Computed values

We ran PET-OMat-S+D3(BJ) (machine-learned potential) on MgCd$_2$SeTe$_2$ [P3m1, No. 156] and found that its ΔE$_f$ is -0.6 eV/atom.
When ZrHf$_3$Se$_8$ [P$\bar{1}$, No. 2] is calculated with r2SCAN+D3(BJ), the ΔE$_f$ is -1.6 eV/atom.
As measured, TlS (tetragonal, I4/mcm) at ambient pressure has a = 7.79, c = 6.79 Å and a density of 7.62 g/cm³. When tetragonal TlS [I4/mcm, No. 140] (at 2 GPa) is calculated with r²SCAN, the cell parameter a is 7.686 angstrom, the lattice parameter c is 6.821 angstrom, the density is 7.795 g/cm³ and the average nearest-neighbor distance ⟨d$_{NN}$⟩ is 2.749 angstrom.
We ran GGA-PBEsol on Hg$_2$Ti$_3$Zr$_3$ [R32, No. 155] ((10$\bar{1}$0) biaxial strain, ε = +2%) and found that its electronic density of states near the Fermi level (within about 0.2 eV) is 0.751 states/eV per atom.
We ran PET-OMat-S (machine-learned potential) on NbCuCs$_2$Se$_4$ [Fddd, No. 70] (under uniaxial strain of +4.5% in the [001] direction, other dimensions fixed) and found that its elastic strain energy is 3.759 meV per atom and its applied uniaxial stress (σ > 0 for tension) is 0.702 GPa.
We ran GGA-PBE on YGdO$_2$ [R3m, No. 160] ((0001) biaxial strain, ε = -2%) and found that its cell parameter a is 3.701 angstrom, its lattice parameter c is 18.77 angstrom, its density is 6.221 g/cm³, its average nearest-neighbor distance ⟨d$_{NN}$⟩ is 2.268 angstrom, its shortest Gd–neighbor distance in the first coordination shell is 2.326 angstrom and its maximum first-shell Gd–neighbour separation r$_{max}$ is 2.397 angstrom.
We ran PET-OMAD-S (machine-learned potential) on SnGeO4 [P-421m] and found that its volume is 11 Å3/atom.
We ran GGA-PBEsol on Al$_2$NiRu [P4/mmm, No. 123] ((110) biaxial strain, ε = +1%) and found that its electronic density of states near the Fermi level (within about 0.2 eV) is 0.355 states/eV per atom, its mean carrier speed at the Fermi energy is 5.267 10⁵ m/s, its elastic strain energy is 2.869 meV per atom and its direction-averaged in-plane stress σ$_{ip}$ (positive for tension) is 3.863 GPa.
When Pt$_2$CoMo$_3$Si$_3$ [P3m1, No. 156] is calculated with PET-OMat-S (machine-learned potential), the bulk elastic modulus is 178 GPa.
When ZnAg$_2$GeS$_4$ [I$\bar{4}$, No. 82] ((001) biaxial strain, ε = -1.5%) is calculated with LDA, the strain perpendicular to the (001) plane is 2.226 %.
When WNb$_2$Ta$_2$Si$_5$ [R$\bar{3}$m, No. 166] is calculated with PET-OMat-S (machine-learned potential), the G$_{VRH}$ is 48.48 GPa, the E$_{VRH}$ is 131.5 GPa, the elastic stiffness constant C$_{11}$ is 217.8 GPa, the elastic stiffness constant C$_{12}$ is 99.90 GPa, the elastic stiffness constant C$_{13}$ is 139.1 GPa and the elastic stiffness constant C$_{33}$ is 179.3 GPa.
We ran PET-OMat-S (machine-learned potential) on Pb$_3$S$_2$Se [I4/mmm, No. 139] (+1% equibiaxial strain in (001), other strain components zero) and found that its elastic strain energy is 2.282 meV per atom and its direction-averaged in-plane stress σ$_{ip}$ (positive for tension) is 1.268 GPa.
We ran GGA-PBE on In$_3$ScO$_6$ [R3, No. 146] ((0001) biaxial strain, ε = -0.8%) and found that its elastic strain energy is 1.660 meV per atom and its direction-averaged in-plane stress σ$_{ip}$ (positive for tension) is -2.466 GPa.
When KCsClI [R3m, No. 160] is calculated with r²SCAN, the calculated lowest direct band-gap energy E$_{dir}$ is 4.360 eV.
We ran PET-MAD-S 1.6 (machine-learned potential) on A15 Mo3Ga [Pm-3n] (+1% biaxial strain in the (001) plane) and found that its elastic strain energy is 3.792 meV per atom and its direction-averaged in-plane stress σ$_{ip}$ (positive for tension) is 4.057 GPa.
When ZrHfO$_4$ [Cmmm, No. 65] ((001) biaxial strain, ε = +1%) is calculated with GGA-PBE, the harmonic mean of the directional hole effective masses is 2.132 m_0, the elastic strain energy is 2.461 meV per atom and the direction-averaged in-plane stress σ$_{ip}$ (positive for tension) is 3.308 GPa.
Experiment gives unstrained CdS (wurtzite, P63mc) a band gap of 2.42 eV (at Γ). We ran r²SCAN on hexagonal CdS (shear strain of +6.75% between the [0001] and [1$\bar{1}$00] directions) and found that its calculated VBM–CBM gap is 1.5 eV.
When skutterudite Ru$_4$LaAs$_{12}$ is calculated with PET-OMAD-S (machine-learned potential) (remark: without LO-TO splitting), the maximum zone-center phonon frequency (no LO-TO splitting) is 260 1/cm.
We ran PBE0@PBE on CdCO$_3$ [R$\bar{3}$c, No. 167] (fixed MgCO$_3$ cell) and found that its calculated lowest direct band-gap energy E$_{dir}$ is 7.093 eV.
When In$_2$PSb [R3m, No. 160] is calculated with revPBE+D3(BJ), the calculated VBM–CBM gap is 0.0 eV.
When Ni$_2$GeSi [P2$_1$, No. 4] ((001) biaxial strain, ε = -2.4%) is calculated with PET-OMat-S (machine-learned potential), the volume is 12 Å3/atom.
We ran SevenNet-l3i5 (machine-learned potential) on Sn$_4$CuAu$_2$Co [P2/m, No. 10] (+1.5% [001] uniaxial strain) and found that its volume is 21 Å3/atom.
When Pb2In2Se5 [P-3m1] is calculated with HSE, the calculated VBM–CBM gap is 0.6 eV.
When AgAu$_2$ [P6$_3$/mmc, No. 194] (fixed Au$_2$In cell) is calculated with WC, the electronic density of states near the Fermi level (within about 0.2 eV) is 0.276 states/eV per atom.
We ran GGA-PBE on ordered Ba0.5Ca0.5TiO3 [Amm2] and found that its calculated VBM–CBM gap is 2.2 eV.
When CaAg2V2O7 [I4/mmm] is calculated with PBE+U, the cell parameter a is 3.817 angstrom and the lattice parameter c is 20.66 angstrom.
We ran MACE-MPA-0 (machine-learned potential) on Mn$_7$Co$_2$Fe$_3$ [P$\bar{4}$m2, No. 115] and found that its G$_{VRH}$ is 91.97 GPa, its E$_{VRH}$ is 225.0 GPa, its elastic stiffness constant C$_{11}$ is 208.2 GPa, its elastic stiffness constant C$_{12}$ is 109.2 GPa, its elastic stiffness constant C$_{13}$ is 99.57 GPa and its elastic stiffness constant C$_{33}$ is 188.4 GPa.
We ran PET-OMat-S (machine-learned potential) on Cd$_2$SSe [P3m1, No. 156] and found that its volume is 28 Å3/atom.
When Fe$_2$CaB$_2$O$_6$ [I4/mcm, No. 140] is calculated with PBE+U, the cell parameter a is 9.243 angstrom and the lattice parameter c is 6.450 angstrom.
When Pb4S3Se [Cmmm] (+3% biaxial strain in the (001) plane, other dimensions held) is calculated with GGA-PBE, the elastic strain energy is 17.44 meV per atom and the direction-averaged in-plane stress σ$_{ip}$ (positive for tension) is 3.119 GPa.
We ran HSE03 on SiVN$_2$F$_2$ [Pm, No. 6] and found that its largest single-site spin moment (m$_{max}$) is 0.744 Bohr magnetons.
Experimentally, unstrained Ni (Fm-3m) has a volume of 10.94 Å³/atom (diffraction). When hcp Ni [P6$_3$/mmc, No. 194] (+0.8% [1$\bar{1}$00] uniaxial strain) is calculated with LDA, the volume is 10 Å3/atom.